First-principles data

Formula	Symmetry	Method	Theoretical band gap [eV]	experiment
orthorhombic Os-Pt compound OsPt2	Immm, orthorhombic	r2SCAN	0.0	-
geikielite (TiMgO3)	R-3, rhombohedral	DD-RSH-CAM	6.8	band gap 3.7 eV (geikielite)
monoclinic Al5MgLu5SiO18	P21, monoclinic	HSE06	7.6	-
tetragonal Hg2CuBS4	I-4, tetragonal	DD-RSH-CAM with spin-orbit coupling	1.5	-
rhombohedral CsKSn2O3 (cesium potassium tin oxide)	R-3m, rhombohedral	HSE06	1.6	-
orthorhombic Ta-Ni-Pt compound TaNiPt2	Pmmn, orthorhombic	r2SCAN	0.0	-
Li2W2O7	P-1	GW (G0W0 from r2SCAN)	6.0	optical gap 4.03 eV (powder, absorption onset in UV-Vis diffuse reflectance)
trigonal WAsPSe2	P3m1, trigonal	r2SCAN+rVV10	0.9	-
monoclinic K2Si2O5	P21/c, monoclinic	r2SCAN	4.9	-
β-NaFeO2-type GaLiSe2	-	r2SCAN+rVV10	2.8	band gap 3.34 eV (single crystal, 298 K)
monoclinic P2O3	P21, monoclinic	DD-RSH-CAM	2.7	-
triclinic AlGaMg4Na2Te8	P1, triclinic	r2SCAN+rVV10	2.1	-
monoclinic ScHf4N4 (scandium hafnium nitride)	C2/m, monoclinic	r2SCAN	0.0	-
triclinic V3SnPb2SrTlO12	P-1, triclinic	HSE06	3.3	-
monoclinic BeB12H10	C2/c, monoclinic	r2SCAN	4.7	-
orthorhombic GaMgLaCaO5	P212121, orthorhombic	HSE06	4.6	-